{"compound": "R-Nb2O5", "space_group": "C2/m", "method": "HSE06 hybrid DFT", "calculated minimum direct band gap [eV]": 4.44, "measured": "Nb2O5 (orthorhombic, Pbam): band gap = 3.5 eV"}
{"compound": "CuFeGaRhO5", "space_group": "Cmc2_1, No. 36", "method": "r2SCAN+U+rVV10", "crystallographic density D_x [g/cm³]": 6.85, "decomposition energy (negative if stable) [meV per atom]": 146}
{"compound": "Cs9In5Si7O26", "space_group": "P1, No. 1", "method": "r2SCANh", "mean atomic volume [Å3/atom]": 17}
{"compound": "MnFeN2", "space_group": "I-42d", "method": "r2SCAN meta-GGA", "crystallographic density D_x [g/cm³]": 5.35, "cohesive energy (E_coh) [eV per atom]": 4.69, "electronic density of states at the Fermi level N(E_F) [per eV per atom]": 0.342}
{"compound": "magnesium vanadium oxide MgVO3", "space_group": "Imma, No. 74", "method": "r2SCAN+U", "mean atomic volume [Å3/atom]": 11, "measured": "MgVO3 (Cmmm): volume = 13.88 Å³/atom (diffraction)"}
{"compound": "lanthanum cobalt carbide LaCoC", "space_group": "P4_2/mmc, No. 131", "method": "GGA-PBEsol", "E_f [eV per atom]": -0.2}
{"compound": "V2CN", "space_group": "P6_3/mmc, No. 194", "method": "r2SCAN meta-GGA", "crystallographic density D_x [g/cm³]": 6.09, "decomposition energy (negative if stable) [meV per atom]": 123, "cohesive energy (E_coh) [eV per atom]": 6.29, "electronic density of states at the Fermi level N(E_F) [per eV per atom]": 0.54}
{"compound": "magnesium tungsten phosphide Mg3WP4", "space_group": "P-1, No. 2", "method": "r2SCAN+rVV10", "magnetic moment [μB/atom]": 0.0}
{"compound": "Cs3Sb2I9", "space_group": "P-3m1", "method": "HSEsol", "calculated minimum direct band gap [eV]": 1.84, "calculated fundamental gap including spin–orbit effects [eV]": 1.68, "crystallographic density D_x [g/cm³]": 4.71, "decomposition energy (negative if stable) [meV per atom]": -34, "measured": "band gap = 2.05 eV (layered perovskite)"}
{"compound": "indium aluminum tin oxide InAlSnO4", "space_group": "C2/m, No. 12", "method": "r2SCAN+rVV10", "mean atomic volume [Å3/atom]": 14}
{"compound": "gadolinium iron boride GdFe3B2", "space_group": "P6/mmm, No. 191", "method": "r2SCAN meta-GGA", "magnetic moment [μB/atom]": 0.4}
{"compound": "K2Pt3TiI6Cl6", "space_group": "C2/m, No. 12", "method": "r2SCAN meta-GGA", "magnetic moment [μB/atom]": 0.0}
{"compound": "L12 ScRh3", "method": "r2SCAN meta-GGA", "logarithmic moment ω_log of the Eliashberg spectral function at the r2SCAN level [meV]": 17.7, "r2SCAN London penetration depth λ_L in the clean limit [nm]": 40, "clean-limit coherence length (r2SCAN) [nm]": 689, "twice the first moment of the Eliashberg function α²F(ω) in r2SCAN [meV²]": 158}
{"compound": "thorium manganese carbide ThMn4C4", "space_group": "I4/m, No. 87", "method": "r2SCAN meta-GGA", "B_0 [GPa]": 170}
{"compound": "La2NbO4", "space_group": "Ama2", "method": "r2SCAN+rVV10", "crystallographic density D_x [g/cm³]": 6.63, "decomposition energy (negative if stable) [meV per atom]": 85, "cohesive energy (E_coh) [eV per atom]": 7.07}
{"compound": "strontium chromium rhenium oxide SrCr2ReO6", "space_group": "R-3, No. 148", "method": "r2SCAN+U", "remark": "the magnetic order is undecided", "magnetic moment [μB/atom]": 0.3}
{"compound": "CuMoO3", "space_group": "R-3m", "method": "r2SCAN+U+rVV10", "crystallographic density D_x [g/cm³]": 4.44, "decomposition energy (negative if stable) [meV per atom]": 187}
{"compound": "K4Sr4PtTi3Ru4O24", "space_group": "P-43m, No. 215", "method": "r2SCAN meta-GGA", "crystallographic density D_x [g/cm³]": 5.67, "decomposition energy (negative if stable) [meV per atom]": 45, "cohesive energy (E_coh) [eV per atom]": 5.28}
{"compound": "barium calcium silicide Ba3Ca5Si4", "space_group": "Pm, No. 6", "method": "r2SCAN meta-GGA", "crystallographic density D_x [g/cm³]": 3.15, "cohesive energy (E_coh) [eV per atom]": 3.46}
{"compound": "magnesium tantalum nitride Mg4TaN4", "space_group": "P-1, No. 2", "method": "r2SCAN meta-GGA", "crystallographic density D_x [g/cm³]": 5.29, "decomposition energy (negative if stable) [meV per atom]": 85}
{"compound": "Zr2GeN4", "space_group": "Cmmm, No. 65", "method": "r2SCAN meta-GGA", "magnetic moment [μB/atom]": 0.0}
{"compound": "MoSi2O7", "space_group": "C2", "method": "HSE06 hybrid DFT", "calculated energy gap [eV]": 5.4}
{"compound": "La-Ru compound La3Ru7", "space_group": "P-6m2, No. 187", "method": "r2SCAN meta-GGA", "remark": "the magnetic order is undecided", "magnetic moment [μB/atom]": 0.1}
{"compound": "YOsAl", "space_group": "Imma", "system": "(101) surface", "method": "r2SCAN meta-GGA", "WF [eV]": 2.9}